Computed values

Calculations on ordered Hf₀.₅Zr₀.₂₅Ti₀.₂₅S₂ (P2/m) with PBE+D3(BJ) yield a lattice constant a of 8.379 Å, a lattice constant b of 3.562 Å, a lattice constant c of 8.411 Å, a density of 4.993 g/cm³, a mean distance to the nearest neighbour of 2.493 Å and a β of the conventional cell of 94.34 °.
Calculations on TiFe₂PbO₆ (R3) (+1% biaxial strain in the (0001) plane) with GGA-PBEsol yield a lattice constant a of 5.321 Å, a lattice constant c of 13.91 Å, a density of 6.758 g/cm³, a mean distance to the nearest neighbour of 1.996 Å, a shortest distance from Fe to its first shell of neighbours of 1.929 Å and a longest distance from Fe to its first shell of neighbours of 2.149 Å.
With r²SCAN, we obtain for Pt₆MoNb (P6̄m2) (-2% uniaxial strain along [0001]) a lattice constant a of 5.581 Å, a lattice constant c of 4.555 Å, a density of 18.37 g/cm³, a mean distance to the nearest neighbour of 2.738 Å, a shortest distance from Pt to its first shell of neighbours of 2.705 Å and a longest distance from Pt to its first shell of neighbours of 2.876 Å.
As measured, PtO2 (Pnnm) has a = 4.484, b = 4.539, c = 3.136 Å (experimental value quoted from Range et al. 1987, on the paper's own axes). As measured, unstrained PtO2 (phase not stated) has a density of 10.2 g/cm³ (298 K). Calculations on beta-platinic oxide (Pnnm) (+1.2% biaxial strain in the (001) plane) with GGA-PBE yield a lattice constant a of 4.601 Å, a lattice constant b of 4.650 Å, a lattice constant c of 3.155 Å, a density of 11.17 g/cm³, a mean distance to the nearest neighbour of 2.039 Å and a shortest distance from Pt to its first shell of neighbours of 2.039 Å.